First-principles data

r²SCAN+rVV10 predicts that CaGd2Te4 in C2/m has a volume of 35.0 A^3/atom.
r²SCAN predicts that Fe5Zn3 in Cmmm has a ΔEf of 0.00 eV per atom.
HSE gives RbTmW2O8 in C2/c a volume of 13.2 A^3/atom.
GGA-PBEsol gives Hf2PdSb3 in P-4m2 a ΔEf of -0.53 eV per atom.
r²SCAN gives Mo3Zn3N in Fd-3m a ΔE for the lowest-energy site swap of two unlike atoms of 2.06 eV.
an estimate of Ce³⁺'s light (r²SCAN+U ΔSCF and a learned potential's force constants, scaled to measurement) predicts that SrGaAlS4 in Fddd has an estimated Ce³⁺ 5d→4f emission energy of 2.97 eV.
r²SCAN gives ZrTe4 in I41/a a calculated density of 6.12 g/cm^3, a ΔE vs. competing phases of 118 meV atom⁻¹ and a cohesion energy of 3.52 eV per atom.
r²SCAN predicts that the (201) surface of ZrCuSi in Pnma has a work function φ of 3.87 eV.